DFT-PBEsol gives NbRu$_2$Ir (P4/mmm, No. 123) an enthalpy of formation of -0.3 eV per atom. DFT (r2SCAN) predicts that B2 YZn (Pm$\bar{3}$m, No. 221) (-1.5% uniaxial strain along [001]) has a product of resistivity and electron mean free path in the ab plane of 10.88 10⁻¹⁶ Ω m², a ρ$_{0λ}$ along c of 11.28 10⁻¹⁶ Ω m², a ΔE vs. the undeformed cell of 0.973 meV atom⁻¹ and a uniaxial normal stress (compression negative) of -0.924 GPa. revPBE gives ZrNbN$_2$ (P$\bar{6}$m2, No. 187) a volume of 12 Å³/atom. Stillinger-Weber (force field) predicts that wurtzite GaN (P63mc) (-2% uniaxial strain along [0001]) has a ΔE vs. the undeformed cell of 4.404 meV atom⁻¹ and a uniaxial normal stress (compression negative) of -6.079 GPa. hybrid DFT (HSE06) predicts that antifluorite Be$_2$C (+1.6% uniaxial strain along [111]) has a calculated direct gap E$_g$,dir of 4.820 eV. DFT-PBEsol gives WTa$_2$Pt (P4/mmm, No. 123) a calculated density of 18.73 g/cc, an average nearest-neighbor distance of 2.778 Å, an a-axis length of 4.406 Å, a cell parameter along the c axis of 3.383 Å and a Ta-site bond length averaged over the 12 nearest neighbours of 2.890 Å. vdW-DF-C09 gives Mo (Im-3m) (at 2.5 GPa) a calculated band gap of 0.0 eV. As measured, Mo (Im-3m) at ambient pressure has a band gap of 0 eV (a metal, no gap). MEAM (force field) gives 9R Li (+3.38% shear strain between [11-20] and [0001]) a ΔE vs. the undeformed cell of 0.320 meV atom⁻¹ and a shear stress τ of 0.142 GPa. DFT (LDA) gives zincblende AlAs a volume of 22 Å³/atom. Experimentally, it has a volume of 22.67 Å³/atom (diffraction). DFT-PBEsol gives Mg2GeO4 (Fd-3m) a hole effective mass (harmonic mean over directions) of 0.891 m0. GFN1-xTB (tight binding) gives 3C-SiC (F-43m) (-1.2% biaxial strain in the (001) plane) (remark: doubtful) a hole effective mass (harmonic mean over directions) of 0.727 m0. In experiments on unstrained SiC (3C, F-43m), the hole mass is 0.45 m_e. DFT-PBE predicts that CdZn$_2$Se$_2$Te (P3m1, No. 156) has a hole effective mass (harmonic mean over directions) of 0.176 m0, a G$_{VRH}$ of 20.62 GPa, a Young's modulus E in the Hill approximation of 54.06 GPa, an elastic stiffness coefficient c$_{11}$ of 78.69 GPa and an elastic stiffness coefficient c$_{12}$ of 32.63 GPa. GW (G0W0 from PBE) predicts that Na2Te (Fm-3m) has a calculated band gap of 3.5 eV. DFT (r2SCAN) gives rhombohedral LaAlO$_3$ (R$\bar{3}$c, No. 167) (at 12 GPa) an a-axis length of 5.267 Å, a cell parameter along the c axis of 12.88 Å, a calculated density of 6.886 g/cc, an average nearest-neighbor distance of 1.998 Å, a d$_{min}$(Al–first shell) of 1.864 Å and a first-shell Al bond distance (max.) of 1.864 Å. When LaAlO3 (perovskite, R-3c) at ambient pressure is measured, a = 3.793 Å (pseudocubic perovskite cell) and the density is 6.532 g/cm³ (from unit-cell volume). PET-OMAD-S (machine-learned potential) predicts that AlB2-type LuB$_2$ has a B$_0$ of 178 GPa. DFT-PBEsol gives rock-salt BaSe (Fm-3m) (+2% biaxial strain in the (001) plane) an aggregate compressional wave velocity V$_P$ of 3.577 km/s, a S-wave velocity of the polycrystalline material of 2.086 km/s and a Debye temperature from elastic wave velocities of 207.7 K. MACE-MPA-0 (machine-learned potential) predicts that B1 SrS (-0.5% uniaxial strain along [001]) has a ΔE vs. the undeformed cell of 0.218 meV atom⁻¹ and a uniaxial normal stress (compression negative) of -0.514 GPa. r2SCAN+D4 gives Al$_2$PSb (P3m1, No. 156) (at 2 GPa) a hole effective mass (harmonic mean over directions) of 0.284 m0. DFT (r2SCAN) gives Al (Fm-3m) (at 15 GPa) a D(E) averaged from about 0.2 eV below to about 0.2 eV above E$_F$ of 0.304 states/eV per atom, a mean magnitude of the group velocity on the Fermi surface of 15.96 10⁵ m/s, a direction-averaged Drude plasma frequency of 12.53 eV and a bulk resistivity × MFP, directional mean of 5.505 10⁻¹⁶ Ω m². In experiments on Al (Fm-3m) at ambient pressure, the plasma energy is 14.98 eV and the product of resistivity and mean free path is 7.6 10⁻¹⁶ Ω m² (single crystal, by Fuchs' model, residual resistivity against thickness). DFT-PBEsol predicts that AlB$_3$N$_4$ (P$\bar{4}$m2, No. 115) (-0.75% biaxial strain in the (100) plane) has a calculated band gap of 3.1 eV. DFT (r2SCAN) predicts that chalcopyrite-type LiPN$_2$ (at 15 GPa) has a volume of 8 Å³/atom. As measured, LiPN2 (I-42d) at ambient pressure has a volume of 9.31 Å³/atom (diffraction). DFT-PBEsol predicts that rocksalt NaCl (Fm$\bar{3}$m, No. 225) has an a-axis length of 5.599 Å, a calculated density of 2.212 g/cc, an average nearest-neighbor distance of 2.799 Å, a d$_{min}$(Na–first shell) of 2.799 Å and a first-shell Na bond distance (max.) of 2.799 Å. In the lab, it shows a = 5.6 Å (rocksalt (B1), possibly corrected for zero-point motion) and a density of 2.16 g/cm³ (halite, 298 K). DFT-PBEsol gives YGaN2 (P-4m2) (-2% biaxial strain in the (001) plane) an aggregate compressional wave velocity V$_P$ of 5.774 km/s, a S-wave velocity of the polycrystalline material of 2.191 km/s and a Debye temperature from elastic wave velocities of 305.3 K. PBE+D4 predicts that magnesite (MgCO$_3$) (R$\bar{3}$c, No. 167) (-0.5% biaxial strain in the (0001) plane) has an average electron effective mass of 1.15 m0. Vashishta (force field) predicts that zincblende InP (F$\bar{4}$3m, No. 216) (-1.5% uniaxial strain along [111]) has a ΔE vs. the undeformed cell of 1.671 meV atom⁻¹ and a uniaxial normal stress (compression negative) of -1.394 GPa. DFT-PBEsol gives Sc2InAlN4 (Cmmm) a volume of 11 Å³/atom. GW (G0W0 from PBE) predicts that Ga$_2$InN$_3$ (P3m1, No. 156) has a calculated band gap of 1.2 eV. DFT (LDA) predicts that AlB2-type HfB$_2$ (P6/mmm, No. 191) (at 10 GPa) has a D(E) averaged from about 0.2 eV below to about 0.2 eV above E$_F$ of 0.096 states/eV per atom, a G$_{VRH}$ of 286.9 GPa, a Young's modulus E in the Hill approximation of 661.1 GPa, an elastic stiffness coefficient c$_{11}$ of 708.8 GPa, an elastic stiffness coefficient c$_{12}$ of 95.19 GPa and an elastic stiffness coefficient c$_{13}$ of 172.9 GPa. In experiments on HfB2 (P6/mmm) at ambient pressure, the shear modulus is 223 GPa (ceramic) and the Young's modulus is 500 GPa (298 K). WC gives Ta$_3$InC (Pm$\bar{3}$m, No. 221) a D(E) averaged from about 0.2 eV below to about 0.2 eV above E$_F$ of 1.351 states/eV per atom. DFT-PBEsol predicts that In (I4/mmm, No. 139) (-1.2% uniaxial strain along [100]) (remark: doubtful: the k-mesh, or the interpolation on it, may be too coarse) has an average nearest-neighbor distance of 3.275 Å and an average transverse strain of 0.539 %. hybrid DFT (HSE06) gives rocksalt KF (at 15 GPa) a calculated direct gap E$_g$,dir of 9.975 eV. In the lab, KF (rocksalt, Fm-3m) at ambient pressure shows a band gap of 10.7 eV. PBEsol+D3(BJ)+SOC gives wurtzite ZnTe (P6$_3$mc, No. 186) (at 1.5 GPa) a calculated direct gap E$_g$,dir of 1.072 eV. Measurements on ZnTe (P63mc) find a band gap of 2.3 eV (nanostructure, micro-photoluminescence of single nanowires at room temperature).